Computed values

Formula	Space group	Case	Functional	Remark	Result	experimental value
HgZn5	#189	-	PET-OMat-S (machine-learned potential)	-	frequency of the lowest Γ-point optical mode (negative values denote imaginary frequencies) 55.65 cm-1	-
HfZr2Pt4As4	#121	-	DFT-r2SCAN	-	mean atomic volume 20.7 Å³ per atom	-
PtSn4	#68	-	DFT-HSE06	-	mean atomic volume 23.6 Å³ per atom	volume 23.39 Å³/atom (diffraction)
Ta2Mn3Al	#123	-3.6% (110) biaxial strain, out-of-plane dimension fixed	rMS-RPBEl	-	density of states within about 0.2 eV of the Fermi energy 0.597 states/eV per atom; spin polarization near the Fermi level -66.27 %; maximum spin magnetic moment on a single atom 0.904 μB; elastic strain energy 65.85 meV atom⁻¹; average in-plane normal stress (+ tensile, − compressive) -21.61 GPa	-
ordered In1.75Ga0.25AsBi	#6	-	PET-OMat-S (machine-learned potential)	-	formation energy -0.07 eV/atom	-
NbWGaC	#6	-	DFT (LDA)	doubtful: it includes the strain energy of another functional's geometry	formation energy -0.33 eV/atom	-
Ag2Sb2MnSe6	C2	C2 order with 67% unlike pairs	r2SCAN+rVV10	doubtful: it includes the strain energy of another functional's geometry	ΔE relative to the C2/m configuration 3.698 meV atom⁻¹	-
Pt3Zn4	#166	-	DFT-HSE06	-	frequency of the lowest Γ-point optical mode (negative values denote imaginary frequencies) 59.59 cm-1	-